Computed values

| compound | space group | system | lab value | method | remark | result |
|---|---|---|---|---|---|---|
| Cu₁₆Zn₈Ge₈OS₃₁ | Cm | - | - | r2SCANh | - | average volume per atom 18.3 A^3/atom |
| VIr3 | Pm-3m | - | - | PBEsol | - | magnetization M 0.00 μB/atom |
| Lu₇Y₈CuO₁₆(O₂)₈ | P1 | - | - | r2SCAN | - | average volume per atom 12.5 A^3/atom |
| Ca3Ta2O8 | I41/a | interstitial Zn | - | r2SCAN, against HSE06's band edges | - | donor ionization energy ΔE_D from the conduction band edge 1.76 eV; min(E_T − E_V, E_C − E_T) for the deepest defect level 1.76 eV |
| BaW₂O₆ | C2/m | - | - | HSE06 | - | average volume per atom 15.1 A^3/atom |
| Ag₂GaAlTe₄ | I4̄ | - | - | r2SCAN+rVV10 | - | minimum site-exchange energy of two unlike atoms -0.01 eV |
| HfTaC2 | R-3m | (10-14) surface | - | r2SCAN | on (10−14), N next to Hf, H to C and Hf | r2SCAN NH₃* dissociation barrier 0.96 eV; r2SCAN NH₃(g) dissociative chemisorption barrier 0.04 eV; transition-state energy E_TS for dissociative adsorption of NH₃ (r²SCAN) 0.039 eV |
| CdTi₄N₃ | P6₃/mmc | - | - | r2SCAN | - | compression modulus 190 GPa |
| AgCSO₃F₃ (AgOTf) | R3̄ | - | - | derived from HSE06, and from the study of self-trapping (r2SCAN+rVV10, with the carrier's self-interaction removed), with any spin-orbit correction | - | calculated E_g (incl. any SOC shift) − STH level depth 2.68 eV |
| Ca₂Nb₃O₈ | C2/m | - | - | r2SCAN | - | formation energy per atom -2.98 eV per atom |
| Ba₁₆PbCo₁₅O₄₈ | P1̄ | - | - | r2SCAN+U | - | average volume per atom 13.6 A^3/atom |
| Ca₂Ag₇ | Cmcm | - | formation enthalpy -169.2 kJ/mol (Yb2Ag7 type, orthorhombic, solution calorimetry) | r2SCAN | - | formation energy per atom -0.22 eV per atom |
| CrMnB₂ | Amm2 | - | - | r2SCAN | - | maximum local moment m_max 2.35 μB; saturation magnetization 0.00 T; spin polarization ratio at the Fermi energy (absolute value) 0.00 %; E(lowest non-FM order) − E(FM) -28 meV per magnetic atom |
| Ru2Ir3 | C2/c | (20-1) surface | - | r2SCAN | - | work function 5.41 eV |
| Cs₄Ca₃Cl₁₀ | I4/mmm | - | - | the study of doping limits (r2SCAN+rVV10, against HSE06's band edges) | - | lowest Fermi level attainable by p-type doping, referenced to the VBM 0.67 eV |
| B2 ScRu | Pm-3m | (310) surface | - | r2SCAN | - | work function 3.53 eV |
| Ti₁₆ReC₈As₇ | P6̄m2 | - | - | r2SCAN | - | average volume per atom 13.2 A^3/atom |
| SrInP | P4/nmm | - | - | rev-vdW-DF2 | - | formation energy per atom -0.77 eV per atom |
| rock salt barium sulphide | Fm3̄m | - | - | a search for surface states (r2SCAN+rVV10) | - | calculated in-gap extent of unoccupied surface states below the bulk CBM 0.00 eV; calculated intrusion of filled surface bands into the bulk gap 0.18 eV; calculated part of the energy gap E_g taken up by surface states 0.18 eV |
| chalcopyrite copper aluminum sulfide | - | (110) face | - | RPBE | - | DFT (RPBE) adsorption energy for H* 0.60 eV |
| Er₂CuGa | P4/mmm | - | - | r2SCAN | - | ρ 9.34 g/cm³; energy relative to competing phases 40 meV/atom; DOS(E_F) 0.54 per eV per atom |
| half-Heusler ScNiBi | - | neutral nickel-site vacancy | - | r2SCAN | - | total magnetic moment change ΔM upon vacancy formation 0.00 μB |
| Sr24Ca7CdO32 | R3m | no spin | - | PBE0 | - | average volume per atom 16.3 A^3/atom |
| CdZn₁₅Ga₈O₁₆N₈ | P1 | - | - | B3LYP | - | calculated band gap including spin-orbit coupling 2.75 eV; ρ 5.69 g/cm³; energy relative to competing phases 29 meV/atom |
| Mg₈Hg₁₆CSe₁₆S₈ | P1 | NM calculation | - | r2SCAN+rVV10 | - | formation energy per atom -0.53 eV per atom |
| Zr₂Sn | I4/mcm | - | - | r2SCAN+rVV10 | - | magnetization M 0.00 μB/atom |
| HfTa₂B₄ | Immm | (112) face | - | r2SCAN | - | specific surface energy 3.17 J/m^2 |
| La₂Bi₄O₉ | C2 | - | - | r2SCAN | - | electronic dielectric constant 5.50; frequency of the lowest Γ-point optical mode 58 1/cm; frequency of the highest optical mode at the Γ point (LO–TO splitting included) 601 1/cm; average frequency of the IR-active modes 92 1/cm |
| VO (vanadium monoxide) | Pmmn | (101) face | - | r2SCAN+U | - | specific surface energy 1.37 J/m^2 |
| LiZr2(AsO4)3 | R-3c | - | - | r2SCAN+rVV10 | - | formation energy per atom -2.28 eV per atom |
| face-centered cubic metallic lead | - | - | density 11.3 g/cm³ (cubic close-packed) | PBEsol | - | ρ 11.44 g/cm³; energy relative to competing phases 0 meV/atom; DOS(E_F) 0.50 per eV per atom |
| CuAl₇ | Fm3̄m | (110) face | - | r2SCAN | - | specific surface energy 1.06 J/m^2 |